{"formula": "clinopyroxene CaZnGe2O6", "sg": "C2/c", "xc": "r2SCAN meta-GGA", "cell volume per atom [Å^3/atom]": 12, "experiment": "volume = 12.01 Å³/atom (298 K, diffraction)"}
{"formula": "YNiBC", "sg": "#129", "xc": "r2SCAN meta-GGA", "formation energy per atom [eV atom⁻¹]": -0.6}